When NbAu2 [P6/mmm] (at 3 GPa) is calculated with rSCAN, the volume is 17.0 Å³/atom. When NbAu2 (P6/mmm) at ambient pressure is measured, the volume is 16.89 Å³/atom (diffraction).
We ran GGA-PBEsol on MgHf [R-3m] and found that its volume is 21.3 Å³/atom.
We ran DFT-LDA on rock-salt BaTe [Fm-3m] and found that its volume is 41.1 Å³/atom. Experimentally, it has a volume of 42.62 Å³/atom (diffraction).
When In2Sc4AlN7 [Imm2] is calculated with MACE-MPA-0 (machine-learned potential), the volume is 11.5 Å³/atom.
When rock-salt ZrN [Fm-3m] is calculated with GGA-PBE, the volume is 12.1 Å³/atom. In the lab, it shows a volume of 11.99 Å³/atom (diffraction).
We ran GGA-PBEsol on proustite (silver thioarsenite) and found that its volume is 20.5 Å³/atom. When Ag3AsS3 (R3c) is measured, the volume is 21.03 Å³/atom (300 K, diffraction).
We ran EAM (force field) on Fe2PtNi5 [Pmmm] and found that its volume is 11.3 Å³/atom.
We ran GGA-PBEsol on KAg2PS4 [I-42m] and found that its volume is 21.9 Å³/atom. Measurements on it find a volume of 22.56 Å³/atom (diffraction).
When paraelectric LiNbO3 [R-3c] is calculated with GGA-PBEsol, the volume is 10.6 Å³/atom. Experiment gives it a volume of 10.29 Å³/atom (diffraction).
When tetragonal tungsten disilicide [I4/mmm] (uniaxial strain ∥ [001]: -1%) is calculated with GGA-PBEsol, the volume is 13.3 Å³/atom. In the lab, unstrained WSi2 (I4/mmm) shows a volume of 13.48 Å³/atom (diffraction).
When Ge2Si3 [C2/m] ((001) plane strained biaxially by +2%) is calculated with Tersoff (force field), the volume is 21.6 Å³/atom.
When TaW6 [I4/mmm] ((001) plane strained biaxially by -1.5%) is calculated with GFN1-xTB (tight binding), the volume is 16.5 Å³/atom.